DFT-PBEsol run on manganese nickel silicide (Mn3Ni2Si) [Fd-3m] finished: a-axis length = 10.51 angstrom, crystal density = 7.096 g cm⁻³, avg. NN distance rNN = 2.371 angstrom, shortest center-to-vertex distance in the Si coordination polyhedron = 2.296 angstrom, longest Si–neighbour distance in the first coordination sphere = 2.296 angstrom; vs expt.: a = 10.756 Å (polycrystal, powder X-ray diffraction)
MACE-MPA-0 (machine-learned potential) run on lithium nickel chloride (Li6NiCl8) [Fm-3m] finished: mean atomic volume = 18.2 Å^3/atom
SevenNet-0 (machine-learned potential) run on W2S3Se [P-6m2], P-6m2-ordered, unlike-pair fraction 15% (remark: doubtful: it includes the strain energy of another functional's geometry) finished: ΔE relative to the P3m1 configuration = 4.201 meV per atom
PBE+U run on Rb6NiGe2O8 [P-1] finished: enthalpy of formation = -1.89 eV/atom
DFT-PBE run on chromium boride (CrB2) [P63/mmc], 8 GPa finished: near-Fermi-level density of states (DOS, window half-width ≈ 0.4 eV) = 0.361 states/eV per atom
MACE-MPA-0 (machine-learned potential) run on SnAu [P63/mmc] finished: mean atomic volume = 28.5 Å^3/atom
SevenNet-0 (machine-learned potential) run on stannite Cu2ZnSnSe4, ε_biax = +0.8% in the (001) plane finished: E_strain = 0.488 meV per atom, average in-plane normal stress (+ tensile, − compressive) = 0.401 GPa
rVV10 run on In3GaSe3S [P3m1], +2% biaxial strain in the (0001) plane finished: mean atomic volume = 29.4 Å^3/atom
r²SCAN+rVV10 run on AgAuPdSn intermetallic [Pm] (remark: doubtful: it includes the strain energy of another functional's geometry) finished: enthalpy of formation = -0.22 eV/atom
PBE+D3 run on wurtzite InN, +3% biaxial strain parallel to (0001), zero out-of-plane strain finished: E_strain = 23.39 meV per atom, average in-plane normal stress (+ tensile, − compressive) = 7.262 GPa
DFT-r2SCAN run on MoPAs [Cmc21], +3.6% uniaxial strain along [100], other dimensions held finished: avg. NN distance rNN = 2.370 angstrom, shortest center-to-vertex distance in the P coordination polyhedron = 2.300 angstrom, longest P–neighbour distance in the first coordination sphere = 2.523 angstrom
MACE-MPA-0 (machine-learned potential) run on ZnPbSeTe [P3m1] finished: enthalpy of formation = -0.40 eV/atom
DFT-PBEsol run on TiSiO4 [P2] finished: wavenumber of the lowest-lying optical phonon at the Brillouin zone centre (negative if imaginary) = 29.96 1/cm
DFT-PBEsol run on LaScTiBiO6 [Pm] finished: shortest center-to-vertex distance in the O coordination polyhedron = 1.792 angstrom, longest O–neighbour distance in the first coordination sphere = 2.199 angstrom
PET-OMat-S (machine-learned potential) run on CsCl-type ZrZn finished: compression modulus = 104 GPa
DFT-HSE06 run on ScGe2SbS5 [P3m1] finished: calculated direct band gap = 1.092 eV
rev-vdW-DF2 run on tungsten molybdenum oxide (WMoO6) [Pm] finished: mean atomic volume = 12.7 Å^3/atom
DFT-PBEsol run on potassium bismuth titanium oxide (KBiTi2O6) [Pmm2] finished: electron band mass = 1.21 m₀
HSE06@PBE run on CdZn5S5Se [P3m1] finished: calculated direct band gap = 2.205 eV
MACE-MPA-0 (machine-learned potential) run on KSbO3 [Pm-3m], 2 GPa finished: compression modulus = 147 GPa
DFT (LDA) run on MgZn3Sb2S [P4/mmm] finished: mean atomic volume = 23.0 Å^3/atom
r²SCAN+D3(BJ) run on Zr2Se3Te [Cm], +1% biaxial strain in the (100) plane finished: longest Zr–neighbour distance in the first coordination sphere = 2.914 angstrom, relative change in the (100) interplanar spacing = -0.449 %
DFT (LDA) run on MoNbSe4 [P-6m2], +1.6% biaxial strain in the (0001) plane finished: calculated band-gap energy = 0.00 eV
PBE0 run on SiGe [R3m] finished: calculated band-gap energy = 1.68 eV; vs expt.: Si0.5Ge0.5 (alloy, amorphous): optical gap 1.43 eV (film, hydrogenated a-Si,Ge:H, about 50 at.% Ge, magnetron sputtered, Tauc plot)
DFT-PBEsol run on CdMnSeTe [R3m] (remark: not the ground state; doubtful) finished: electron band mass = 0.73 m₀
PBE+D3(BJ) run on Ta2NiS5 [Cmcm], -0.5% biaxial strain in the (010) plane finished: wavenumber of the lowest-lying optical phonon at the Brillouin zone centre (negative if imaginary) = 41.03 1/cm
rSCAN run on wurtzite CdS [P63mc], +2.4% biaxial strain in the (11-20) plane finished: electron band mass = 0.14 m₀; vs expt.: unstrained CdS (hexagonal, P63mc): electron mass 0.21 m_e
DFT-r2SCAN run on TaCo2 intermetallic [Fd-3m] (remark: doubtful) finished: mean atomic volume = 12.8 Å^3/atom; vs expt.: volume 12.59 Å³/atom (diffraction)
DFT-r2SCAN run on wurtzite BP [P63mc], ε_biax = -0.5% in the (0001) plane finished: a-axis length = 3.172 angstrom, unit-cell edge length c = 5.292 angstrom, crystal density = 3.010 g cm⁻³, avg. NN distance rNN = 1.949 angstrom, shortest center-to-vertex distance in the P coordination polyhedron = 1.949 angstrom, longest P–neighbour distance in the first coordination sphere = 1.978 angstrom; vs expt.: unstrained BP (cubic, F-43m): density 2.9 g/cm³ (298 K)
PET-MAD-S 1.6 (machine-learned potential) run on SnSi3Ge4 [P-4m2], under uniaxial strain of +1.6% in the [001] direction finished: mean atomic volume = 23.2 Å^3/atom
rev-vdW-DF2 run on BiSbS3 [R3m] finished: arithmetic mean of the Voigt and Reuss shear moduli = 23.02 GPa, isotropic Young's modulus in the Voigt–Reuss–Hill (VRH) scheme = 56.96 GPa, elastic tensor component C11 = 93.88 GPa, elastic tensor component C12 = 27.35 GPa, elastic tensor component C13 = 20.04 GPa
DFT-PBE run on zirconium nitride (ZrN) [P63/mmc], ε_biax = -1.5% in the (0001) plane finished: mean atomic volume = 11.9 Å^3/atom; vs expt.: unstrained ZrN (Fm-3m): volume 11.99 Å³/atom (diffraction)